Calculated properties

Task: estimate the HISS result for As incorporated on the Ge sublattice (9-fold site) in Pd2Sc3Ge4 [C2/m, no. 12] (1 in 12).
Answer: density of states within about 0.4 eV of the Fermi energy 0.226 states/eV per atom

Task: estimate the r2SCAN result for Co incorporated on the Ru sublattice in Cu2RuTa [I4/mmm, no. 139] (1 in 9).
Answer: length of lattice vector a 3.629 Å, lattice constant c 8.158 Å, average distance from the impurity site to the 12 nearest atoms 2.649 Å and relative change in mean atomic volume -0.701 %

Task: estimate the SOGGA result for the CuRu (11-20) surface [P-6m2, no. 187] (5.2 Å film).
Answer: density of states within about 0.2 eV of the Fermi energy 1.307 states/eV per atom

Q: What does PBEsol give for Mg incorporated on the Ta sublattice in rock-salt tantalum monocarbide [Fm-3m, no. 225] (1 in 16) (remark: doubtful)?
A: The energy of substitution is 1.98 eV.

Task: estimate the r2SCAN result for the Sn6CuAu2Ni3 (11-20) surface [P-31m, no. 162] (10.6 Å film).
Answer: density of states within about 0.2 eV of the Fermi energy 0.560 states/eV per atom

Q: What does PET-MAD-S 1.6 (machine-learned potential) give for the ZrYGe (100) surface [P4/nmm, no. 129] (8.3 Å film)?
A: The specific surface energy is 1.58 J/m^2.

Q: What does HSE06 give for actinium oxybromide [P4/nmm, no. 129]?
A: The calculated direct band gap is 5.500 eV.

Q: What does SG4 give for La incorporated on the Sr sublattice in In4PdSr [P2_1/m, no. 11] (1 in 4) (remark: doubtful: it includes the strain energy of another functional's geometry)?
A: The energy of substitution is -0.62 eV.

Q: What does LDA give for a neutral vacancy on the Ga sublattice (site 2 of 7) in Ga7P3AsSb3 [P1, no. 1] (42-atom cell) (remark: doubtful)?
A: The total magnetization of the cell is 0.185 μ_B and the max. atomic spin moment ms is 0.032 μ_B.

Q: What does MS-PBEl give for the (110) surface of BaSrCdAs2 [Cmc21] (8.7 Å film) (remark: doubtful: it includes the strain energy of another functional's geometry)?
A: The specific surface energy is 0.73 J/m^2.

Task: estimate the vdW-DF-cx result for Cl incorporated on the Te sublattice (site 3 of 3) in GeBi4STe6 [P-3m1, no. 164] (1 in 18) (remark: doubtful: it includes the strain energy of another functional's geometry).
Answer: energy of substitution -0.27 eV

Q: What does TM give for the PdCoLaP2 (110) surface [P4/nmm, no. 129] (4.1 Å film) (remark: doubtful: it includes the strain energy of another functional's geometry)?
A: The specific surface energy is 1.45 J/m^2.

Task: estimate the HSE06+D3(BJ) result for SnSSe [Pmc2_1, no. 26] (remark: doubtful: it includes the strain energy of another functional's geometry).
Answer: E_f -0.51 eV/atom

Task: estimate the PBEsol result for Bi incorporated on the Mn sublattice (site 1 of 2) in Mn3CuMgO8 [C2/m, no. 12] (1 in 6) (remark: doubtful).
Answer: length of lattice vector a 10.63 Å, b 5.694 Å, lattice constant c 6.041 Å, average distance from the impurity site to the 6 nearest atoms 2.387 Å and relative change in mean atomic volume 12.39 %

Task: estimate the PBEsol result for the MgBaSi (010) surface [Pnma, no. 62] (9.5 Å film).
Answer: average nearest-neighbor distance 2.893 Å, distance between the top and bottom atomic planes of the slab 7.274 Å and minimum atomic pair distance r_min 2.693 Å

Task: estimate the PET-OMat-S (machine-learned potential) result for Sn substituting for Bi in CsKPb2Bi2 [Cm] (1 in 12).
Answer: energy of substitution 0.29 eV

Q: What does PBEsol give for the (10-11) surface of Y4RuIr2 [R-3m] (8.1 Å film)?
A: The work function is 2.75 eV.

Task: estimate the r2SCAN+SOC result for a neutral W vacancy (next to 6 Mo and 2 Nb) in NbW6Mo5 [Immm] (24-atom cell).
Answer: density of states within about 0.4 eV of the Fermi energy 0.530 states/eV per atom

Q: What does r2SCAN+SOC give for the GaAu2Y3Mg3 (10-10) surface [P-62m, no. 189] (13.1 Å film)?
A: The density of states within about 0.2 eV of the Fermi energy is 0.674 states/eV per atom.

Q: What does MACE-MPA-0 (machine-learned potential) give for the SrAs2O6 (10-11) surface [P6_3/mcm, no. 193] (7.9 Å film)?
A: The specific surface energy is 0.72 J/m^2.

Task: estimate the r2SCAN result for Co2FeF6 [P-31m, no. 162] (remark: doubtful: the cells may differ in a second way, such as a distortion that only some of them made, so their differences needn't come from the stated change).
Answer: density of states within about 0.4 eV of the Fermi energy 0.590 states/eV per atom and spin polarisation of the electronic states near the Fermi level 6.66 %

Task: estimate the r2SCAN result for Ga2CuPt4La [C2/m, no. 12].
Answer: cell volume per atom 17.4 Å^3/atom

Q: What does PET-OMat-S+D3(BJ) (machine-learned potential) give for the scheelite-type UGeO4 (001) surface (8.2 Å film)?
A: The specific surface energy is 1.11 J/m^2.

In the lab, SiO2 (α-quartz, P3121) shows a band gap of 8.9 eV.
Task: estimate the mBEEF result for coesite (silicon dioxide).
Answer: calculated band gap 6.87 eV

Task: estimate the r2SCAN result for a neutral vacancy on the Ga sublattice (14-fold site) in Ga3Lu5O [Fmmm, no. 69] (36-atom cell).
Answer: density of states within about 0.4 eV of the Fermi energy 0.568 states/eV per atom

Q: What does LDA give for the TlK2PO4 (100) surface [Imm2, no. 44] (11.3 Å film)?
A: The valence band maximum below the vacuum level is 4.68 eV.

Task: estimate the optB88-vdW result for GaRu2W [P4/mmm, no. 123] (remark: doubtful: it includes the strain energy of another functional's geometry).
Answer: E_f -0.14 eV/atom

When undoped Gd2O3 (cubic, Ia-3) is measured, the band gap is 5.4 eV.
Q: What does B1WC give for Zr incorporated on the Gd sublattice in hexagonal gadolinium(III) oxide [P-3m1, no. 164] (1 in 12)?
A: The calculated largest Eg near the Fermi energy is 4.605 eV and the calculated energy gap between occupied and unoccupied states is 0.000 eV.

Task: estimate the LDA result for a two-dimensional crystal of Sb2STe2 [Pm, no. 6] (2 layers).
Answer: electron effective mass 0.14 m₀

Task: estimate the HISS result for IrY3O7 [Cmcm, no. 63] (remark: doubtful).
Answer: calculated band gap 1.59 eV

In the lab, Ni (Fm-3m) shows a volume of 10.94 Å³/atom (diffraction).
Task: estimate the PET-OMat-S (machine-learned potential) result for fcc nickel.
Answer: cell volume per atom 10.8 Å^3/atom

Task: estimate the HSE06 result for the MgBa2H6 (111) surface [Fm-3m, no. 225] (13.8 Å film).
Answer: specific surface energy 0.27 J/m^2